Calculations on triclinic As4 O1 S3 [No. 1] with r2SCAN+D3(BJ) yield a lattice parameter along the a axis of 5.498 Å, a lattice parameter b of 5.518 Å, a lattice parameter c of 6.566 Å, a ρ_calc of 3.832 g/cm^3, an average nearest-neighbor distance of 2.109 Å and a d_min(S–first shell) of 2.251 Å.
Calculations on tetragonal As2 Bi1 Ga4 P1 [No. 82] ((110) plane strained biaxially by -0.8%) with r2SCAN meta-GGA yield a lattice parameter along the a axis of 5.766 Å, a lattice parameter c of 11.45 Å, a ρ_calc of 5.833 g/cm^3, an average nearest-neighbor distance of 2.444 Å, a d_min(Ga–first shell) of 2.392 Å and a longest Ga–neighbour distance in the first coordination sphere of 2.659 Å.
With r2SCAN meta-GGA, we obtain for AgCdInS3 [Cm] a lattice parameter along the a axis of 13.70 Å, a lattice parameter b of 4.097 Å, a lattice parameter c of 5.901 Å, a ρ_calc of 4.790 g/cm^3, an average nearest-neighbor distance of 2.484 Å and a conventional-cell β of 115.4 deg.
Calculations on tetragonal Al1 Ga1 Ni1 Pd1 [No. 99] with r2SCAN meta-GGA yield a lattice parameter along the a axis of 2.942 Å, a lattice parameter c of 6.040 Å, a ρ_calc of 8.314 g/cm^3 and an average nearest-neighbor distance of 2.528 Å.
Calculations on 2H-YCuO2 [No. 194] (-0.8% uniaxial deformation along [0001]) with r2SCAN meta-GGA yield a lattice parameter along the a axis of 3.543 Å, a lattice parameter c of 11.24 Å, a ρ_calc of 5.013 g/cm^3, an average nearest-neighbor distance of 1.921 Å, a d_min(Cu–first shell) of 1.801 Å and a longest Cu–neighbour distance in the first coordination sphere of 1.801 Å. In the lab, unstrained YCuO2 (P63/mmc) shows a = 3.522, c = 11.42 Å (powder).
With r2SCAN meta-GGA, we obtain for orthorhombic Al3 Ir2 Rh1 [No. 65] ((001) plane strained biaxially by -2%) a lattice parameter along the a axis of 4.141 Å, a lattice parameter b of 12.42 Å, a lattice parameter c of 3.067 Å, a ρ_calc of 11.96 g/cm^3, an average nearest-neighbor distance of 2.570 Å and a d_min(Ir–first shell) of 2.576 Å.
Calculations on CaAl2Si2-type BaCd2As2 [No. 164] (under 0.5 GPa) with r2SCAN meta-GGA yield a lattice parameter along the a axis of 4.537 Å, a lattice parameter c of 7.711 Å, a ρ_calc of 6.186 g/cm^3, an average nearest-neighbor distance of 2.860 Å, a d_min(As–first shell) of 2.747 Å and a longest As–neighbour distance in the first coordination sphere of 2.823 Å. When BaCd2As2 (P-3m1) at ambient pressure is measured, a = 4.492, c = 7.689 Å (powder X-ray diffraction).
Calculations on trigonal B2 C8 Hg1 N8 [No. 164] with r2SCAN+D3(BJ) yield a lattice parameter along the a axis of 7.819 Å, a lattice parameter c of 5.894 Å, a ρ_calc of 2.290 g/cm^3, an average nearest-neighbor distance of 1.259 Å and a mean nearest-neighbor distance dNN(C) of 1.150 Å. Experimentally, it has a = 7.817, c = 6.017 Å.
Calculations on cotunnite HfO2 [No. 62] (-1% uniaxial deformation along [010]) with r2SCAN meta-GGA yield a lattice parameter along the a axis of 5.555 Å, a lattice parameter b of 3.284 Å, a lattice parameter c of 6.484 Å, a ρ_calc of 11.82 g/cm^3, an average nearest-neighbor distance of 2.137 Å and a d_min(Hf–first shell) of 2.121 Å. When unstrained HfO2 (tetragonal, P42/nmc) is measured, the density is 10010 kg/m³, or 10.01 g/cm³.
Calculations on rhombohedral B3 In1 P4 [No. 160] (under 10 GPa) with r2SCAN meta-GGA yield a lattice parameter along the a axis of 3.094 Å, a lattice parameter c of 38.63 Å, a ρ_calc of 4.218 g/cm^3, an average nearest-neighbor distance of 1.989 Å and a mean radius of the first coordination shell around the phosphorus site of 1.908 Å.
With r2SCAN meta-GGA, we obtain for BaAuIn3 [I4mm] (-1% biaxial strain in the (110) plane) a lattice parameter along the a axis of 4.813 Å, a lattice parameter c of 11.93 Å, a ρ_calc of 8.163 g/cm^3, an average nearest-neighbor distance of 2.937 Å, a d_min(Ba–first shell) of 3.605 Å and a longest Ba–neighbour distance in the first coordination sphere of 3.895 Å.
Calculations on tetragonal Ir2 V1 Zn1 [No. 123] with r2SCAN meta-GGA yield a lattice parameter along the a axis of 2.826 Å, a lattice parameter c of 6.851 Å, a ρ_calc of 15.20 g/cm^3, an average nearest-neighbor distance of 2.613 Å, a d_min(Zn–first shell) of 2.670 Å and a longest Zn–neighbour distance in the first coordination sphere of 2.826 Å.
With DFT (PBEsol), we obtain for Cs2P2SO5 [Imm2] a lattice parameter along the a axis of 6.721 Å, a lattice parameter b of 8.493 Å, a lattice parameter c of 8.185 Å, a ρ_calc of 3.126 g/cm^3 and an average nearest-neighbor distance of 1.942 Å.
Calculations on orthorhombic Mg1 Sb2 Sr2 [No. 36] (-0.8% uniaxial deformation along [001]) with HSE06 hybrid DFT yield a lattice parameter along the a axis of 4.777 Å, a lattice parameter b of 17.89 Å, a lattice parameter c of 7.968 Å, a ρ_calc of 4.321 g/cm^3, an average nearest-neighbor distance of 3.050 Å and a d_min(Sb–first shell) of 2.839 Å.
With r2SCAN+D3(BJ), we obtain for trigonal Pt1 S1 Se3 Sn1 [No. 156] a lattice parameter along the a axis of 3.728 Å, a lattice parameter c of 11.52 Å, a ρ_calc of 6.983 g/cm^3 and an average nearest-neighbor distance of 2.568 Å.
Calculations on FrKI2 [R-3m] (-3% biaxial strain in the (0001) plane) with r2SCAN meta-GGA yield a lattice parameter along the a axis of 5.109 Å, a lattice parameter c of 27.30 Å, a ρ_calc of 4.164 g/cm^3, an average nearest-neighbor distance of 3.647 Å, a d_min(K–first shell) of 3.563 Å and a longest K–neighbour distance in the first coordination sphere of 3.563 Å.
With r2SCAN meta-GGA, we obtain for Zr2Si [I4/mcm] a lattice parameter along the a axis of 6.632 Å, a lattice parameter c of 5.293 Å, a ρ_calc of 6.007 g/cm^3 and an average nearest-neighbor distance of 2.768 Å. Experiment gives it a = 6.568 Å (CuAl2 type) and a density of 5.99 g/cm³ (tetragonal, theoretical density).
Calculations on AlSb [F-43m] (at 1 GPa) with r2SCAN meta-GGA yield a lattice parameter along the a axis of 6.148 Å, a ρ_calc of 4.251 g/cm^3, an average nearest-neighbor distance of 2.662 Å, a d_min(Al–first shell) of 2.662 Å, a longest Al–neighbour distance in the first coordination sphere of 2.662 Å and a change in cell volume of -1.707 %. When AlSb (F-43m) at ambient pressure is measured, a = 6.13 Å (single crystal, 300 K) and the density is 4.26 g/cm³ (300 K).
With HSE06 hybrid DFT, we obtain for GePb2Si2C4Sn [P1] (-1% uniaxial strain along [001]) a lattice parameter along the a axis of 5.095 Å, a lattice parameter b of 6.043 Å, a lattice parameter c of 6.123 Å, a ρ_calc of 7.421 g/cm^3, an average nearest-neighbor distance of 2.043 Å and a d_min(Sn–first shell) of 2.182 Å.
With r2SCAN meta-GGA, we obtain for LaPdSi [I41md] (+0.75% uniaxial strain along [110]) a lattice parameter along the a axis of 4.292 Å, a lattice parameter c of 14.64 Å, a ρ_calc of 6.733 g/cm^3, an average nearest-neighbor distance of 2.708 Å, a d_min(La–first shell) of 3.209 Å and a longest La–neighbour distance in the first coordination sphere of 3.306 Å.
Calculations on orthorhombic Ba2 Mg2 S3 Se1 [No. 25] (-1% uniaxial deformation along [001]) with r2SCAN meta-GGA yield a lattice parameter along the a axis of 4.304 Å, a lattice parameter b of 5.095 Å, a lattice parameter c of 9.536 Å, a ρ_calc of 3.958 g/cm^3, an average nearest-neighbor distance of 2.674 Å and a d_min(Mg–first shell) of 2.461 Å.
With r2SCAN meta-GGA, we obtain for BaIr2BAs [I4mm] a lattice parameter along the a axis of 3.994 Å, a lattice parameter c of 12.17 Å, a ρ_calc of 10.39 g/cm^3 and an average nearest-neighbor distance of 2.437 Å.
Calculations on monoclinic C2 Nb4 S1 Se1 Te2 [No. 8] ((100) plane strained biaxially by +0.5%) with r2SCAN+D3(BJ) yield a lattice parameter along the a axis of 19.36 Å, a lattice parameter b of 3.366 Å, a lattice parameter c of 5.822 Å, a ρ_calc of 6.990 g/cm^3, an average nearest-neighbor distance of 2.421 Å and a d_min(Se–first shell) of 2.612 Å.
Calculations on Mg2AgAlSe4 [I-42m] (+0.8% biaxial strain in the (001) plane) with r2SCAN meta-GGA yield a lattice parameter along the a axis of 6.044 Å, a lattice parameter c of 11.20 Å, a ρ_calc of 4.054 g/cm^3, an average nearest-neighbor distance of 2.477 Å, a d_min(Al–first shell) of 2.395 Å and a longest Al–neighbour distance in the first coordination sphere of 2.395 Å.